First-principles data

silver fluoride (AgF2) [P2_1/c], biaxial ε∥ = +1%, (001) plane
functional: DFT (r2SCAN)
volume: 14.6 Å³/atom
experiment: unstrained AgF2 (Pbca): volume = 13.80 Å³/atom (diffraction)

SiC [Imm2], biaxial ε∥ = -0.8%, (100) plane
functional: Tersoff (force field)
remark: doubtful: it relaxed to a cell whose proportions differ from the given one's by over 8%
energy relative to the unstrained cell: 3.173 meV/atom
mean in-plane stress, positive in tension: -6.108 GPa

NaGaGeO4 [I-4]
functional: DFT (PBEsol)
lowest optical phonon at the zone centre (negative if imaginary): 126.7 cm⁻¹

Cu2CdSiSSe3 [Cm]
functional: PET-OMat-S (machine-learned potential)
bulk modulus: 63 GPa

Ba3SSe2 [P-3m1]
functional: hybrid DFT (HSE06)
calculated band gap: 2.91 eV

intermetallic Ti6Nb2MoNi3 [Cmmm]
functional: BLYP
remark: doubtful: it includes the strain energy of another functional's geometry
energy of mixing from Ti2NbNi and Ti2MoNi in the P4/mmm structure: 5.635 meV/atom

chromium boride (CrB4) [Immm], +1.6% [100] uniaxial strain
functional: DFT (r2SCAN)
lowest optical phonon at the zone centre (negative if imaginary): 382.1 cm⁻¹

InGa2AlAs4 [I-42m]
functional: r²SCAN+SOC
calculated smallest direct gap: 0.894 eV

ordered AsSeI0.75Br0.25 [Cm]
functional: HSE06+D3(BJ)
formation energy: -0.33 eV/atom

monoclinic BaBiO3 [C2/m], +1% biaxial strain in the (001) plane
functional: DFT (r2SCAN)
longest distance from O to its first shell of neighbours: 2.313 Å
strain normal to the (001) plane: -0.922 %

ordered Rb0.5Cs0.25K0.25AgS [C2/m]
functional: PET-OMat-S (machine-learned potential)
remark: without LO-TO splitting
highest zone-center phonon frequency: 257 cm-1

ordered Cs0.5Rb0.5AuH3 [I-4m2]
functional: DFT (PBEsol)
bulk modulus: 16 GPa